{"formula": "orthorhombic MgHg2Te3", "sg": "Imm2, no. 44", "xc": "HSEsol", "calculated smallest valence-to-conduction band gap at the same k-point [eV]": 0.844}
{"formula": "orthorhombic Cs2Te3 (100)", "sg": "Immm, no. 71", "case": "4.4 Å thick layer", "xc": "HSEsol", "calculated smallest valence-to-conduction band gap at the same k-point [eV]": 1.770}
{"formula": "orthorhombic KCNSe (010)", "sg": "Pbcm, no. 57", "case": "13.4 Å thick layer", "xc": "HSE06@PBE", "calculated smallest valence-to-conduction band gap at the same k-point [eV]": 4.655}
{"formula": "cubic AgSnSb (110)", "sg": "F-43m, no. 216", "case": "7.1 Å thick layer", "xc": "HISS", "calculated smallest valence-to-conduction band gap at the same k-point [eV]": 0.744}
{"formula": "orthorhombic ZrSSe", "sg": "Pmn21, no. 31", "case": "two-dimensional crystal, 1 monolayer", "xc": "HSE06+D3", "calculated smallest valence-to-conduction band gap at the same k-point [eV]": 1.597}
{"formula": "hexagonal SiSn (11-20)", "sg": "P63mc, no. 186", "case": "H-capped slab of thickness 6.3 Å", "xc": "DFT (r2SCAN)", "calculated smallest valence-to-conduction band gap at the same k-point [eV]": 2.584}
{"formula": "rhombohedral YZnAsO", "sg": "R-3m, no. 166", "xc": "DFT (LDA)", "calculated smallest valence-to-conduction band gap at the same k-point [eV]": 0.807, "expt.": "YZnAsO (P4/nmm): band gap = 1.9 eV (optical)"}
{"formula": "monoclinic MgCu2SiSe3Te (010)", "sg": "Cm, no. 8", "case": "12.2 Å thick layer", "xc": "PBEsol+U", "calculated smallest valence-to-conduction band gap at the same k-point [eV]": 1.704}
{"formula": "anti-PbCl2-type dicesium sulfide", "xc": "hybrid DFT (HSE06)", "calculated smallest valence-to-conduction band gap at the same k-point [eV]": 3.080}
{"formula": "CdI2-type hafnium(IV) sulfide", "xc": "PBE0@PBE", "calculated smallest valence-to-conduction band gap at the same k-point [eV]": 3.614}
{"formula": "monoclinic In2Ga3As3Sb2 (010)", "sg": "Cm, no. 8", "case": "6.4 Å thick layer", "xc": "DFT (PBEsol)", "calculated smallest valence-to-conduction band gap at the same k-point [eV]": 0.481}
{"formula": "monoclinic YClBr2", "sg": "C2/m, no. 12", "case": "two-dimensional crystal, 2-layer stack", "xc": "HISS", "calculated smallest valence-to-conduction band gap at the same k-point [eV]": 5.904}